Computed values

## VS4I (P-1)
r²SCAN results
cell volume per atom: 28 Å³/atom

## YNi3Sn2 (P6/mmm)
r²SCAN results
cell volume per atom: 17 Å³/atom

## Ca3Ga3N5 (P-1)
r²SCAN results
cell volume per atom: 14 Å³/atom

## ordered ZnTe0.25S0.75 (P-43m)
r²SCAN results
cell volume per atom: 22 Å³/atom

## SrW2O6 (Pnma)
HSE results
cell volume per atom: 13 Å³/atom

## Ti3Re2Tl (P4/mmm)
r²SCAN results
cell volume per atom: 17 Å³/atom

## gamma-GaSe
vdW-DF3-opt2 results
cell volume per atom: 25 Å³/atom
experiment: GaSe (P63/mmc): volume 24.24 Å³/atom (diffraction)

## CuAlP2S6 (C2)
r²SCAN+rVV10 results
cell volume per atom: 19 Å³/atom